First-principles data

SnZnTe2 in R3m, two-dimensional (2D) nanosheet, thickness 1 layer; PBE+D3(BJ); hole conductivity effective mass (directional harmonic mean): 0.187 mₑ
γ-indium monoselenide in R3m, -0.5% biaxial strain in the (0001) plane; r2SCAN+D3(BJ); calculated largest gap near EF: 0.796 eV; calculated occupied-unoccupied gap: 0.796 eV; vs lab value: unstrained InSe (R3m): band gap = 1.35 eV (at an unstated temperature, from exciton peaks in transmission)
Hf5C3N2 in C2/m, O_{C} defect (site 1 of 2), sublattice concentration 1/9; PBEsol; near-Fermi-level density of states (DOS, window half-width ≈ 0.4 eV): 0.226 states/eV per atom
LaYO3 in R32, neutral La-on-Y antisite, 40-atom cell, from the pure elements; PBEsol; E_f: 0.5 eV
W2Mo in Fmmm, (010) surface, 8.9 Å film; PBEsol; γ_surf: 3.4 J/m2
α-iron, (001) facet, 9.8 Å slab; PBEsol; γ_surf: 3.0 J/m2; vs lab value: Fe (Im-3m): mean surface energy = 1.95 J/m²
AgNiCuAl in P4mm, (110) facet, 6.2 Å slab; PBEsol; average nearest-neighbor distance ⟨dNN⟩: 2.455 Å; height difference between the highest and lowest nuclei in the film: 4.279 Å; minimum nearest-neighbour distance: 2.296 Å
ordered Mg0.5Cd0.25Hg0.25Te in Pm, neutral V_{Mg} defect (site 2 of 2), 32-atom supercell, referenced to the pure elements; MS2 (remark: doubtful: it includes the strain energy of another functional's geometry); E_f: 4.0 eV
PTaC2 in P3m1, two-dimensional (2D) nanosheet, 2 layers thick; r2SCAN (remark: doubtful); electron work function: 5.9 eV
Pb2CdS2Se in P-3m1, neutral Pb_{i} defect, 24-atom supercell, referenced to the pure elements; PBE (remark: doubtful: it includes the strain energy of another functional's geometry); E_f: 3.6 eV
ordered Si0.5Ge0.5 in Pnma, (001) facet, 3.4 Å film with H-terminated surfaces; PBE; VBM depth below vacuum: 4.8 eV
ordered InGa0.5Al0.5O3 in R-3; PBE; CBM effective mass: 0.23 mₑ
CoAl5 in P2/m, neutral Al_{Co} defect, biaxial ε∥ = +2% in (001) ({111} in cubic indices), 24 atoms/cell, Co-rich chemical potentials; PBE; E_f: 1.0 eV
AgAl in P-6m2, (11-20) facet, 8.9 Å slab; PBEsol (remark: doubtful); near-Fermi-level density of states (DOS, window half-width ≈ 0.2 eV): 0.432 states/eV per atom
La2Ni2In in P4/mbm, (100) facet, 11.3 Å slab; r2SCAN; near-Fermi-level density of states (DOS, window half-width ≈ 0.2 eV): 0.765 states/eV per atom
WMoS2Te2 in Cm, sheet, 1 layer; rVV10; VBM depth below vacuum: 5.2 eV
HgTe in F-43m, (110) surface, 4.7 Å film; PBE; γ_surf: 0.1 J/m2
CoIr2Si6 in Immm; PET-OMat-S (machine-learned potential); formation energy per atom: -0.5 eV per atom
IrPd in P4/mmm; PBE; near-Fermi-level density of states (DOS, window half-width ≈ 0.4 eV): 1.385 states/eV per atom; Hill shear modulus: 115.0 GPa; Young's modulus (Voigt–Reuss–Hill average): 300.0 GPa; mixing energy relative to Pd and Ir in the Fm-3m structure: 182.3 meV atom⁻¹; VRH Poisson's ratio: 0.304; polycrystalline longitudinal sound velocity: 4.936 km s⁻¹
YRu2Si2 in I4/mmm, (100) facet, 6.2 Å slab; PBE (remark: doubtful: it includes the strain energy of another functional's geometry); γ_surf: 2.2 J/m2
HfSnO4 in Cmmm, (100) surface, 6.8 Å film; r2SCAN; conduction band minimum below the vacuum level: 5.6 eV
cesium lithium sulfate (CsLiSO4) in P63, neutral V_{S} defect, 28-atom supercell, referenced to the pure elements; PBE; E_f: 13.5 eV
Sr2TiRuO6 in I4/m; PBEsol; near-Fermi-level density of states (DOS, window half-width ≈ 0.4 eV): 0.303 states/eV per atom; spin polarisation in the vicinity of the Fermi level: -42.87 %; max. atomic spin moment ms: 1.288 Bohr magnetons
GeBi3SbSe7 in P3m1, neutral Sb_{i} defect, 36-atom supercell; r2SCAN+rVV10; largest displacement of a host atom: 0.787 Å
LiZnPTe4 in I-4; r2SCAN (remark: doubtful: it includes the strain energy of another functional's geometry); formation energy per atom: -0.3 eV per atom
LiBeP in P4/nmm, neutral Be_{i} defect, 48-atom supercell, referenced to the pure elements; PET-OMat-S+D3(BJ) (machine-learned potential); E_f: 2.3 eV
zinc-blende ZnSe in F-43m, (110) facet, 10.0 Å slab; PBEsol; conduction band minimum below the vacuum level: 3.9 eV; vs lab value: electron affinity = 4.12 eV ((110) face, photoemission ionisation energy minus band gap)
MgCdZnTe3 in P3m1, neutral Cd-on-Te antisite (next to 3 Mg and 1 Zn), 24-atom cell, from the pure elements; PET-OMAD-S (machine-learned potential); E_f: 3.5 eV
orthorhombic iron tetraboride; LDA; near-Fermi-level density of states (DOS, window half-width ≈ 0.2 eV): 0.329 states/eV per atom
ordered Si0.5Ge0.1Sn0.4 in R3m, P_{Si} defect (site 4 of 5), x_P = 20%; PBEsol; cell length a: 4.232 Å; cell length c: 49.64 Å; average distance from the dopant site to its 4 nearest neighbors: 2.476 Å; relative variation of the volume per atom: -0.395 %
SrAl4 in I4/mmm, Y substituting for Sr, 1 in 5; PBEsol; near-Fermi-level density of states (DOS, window half-width ≈ 0.4 eV): 0.374 states/eV per atom
InB3N2P2 in Cm; PET-OMAD-S (machine-learned potential); formation energy per atom: -0.1 eV per atom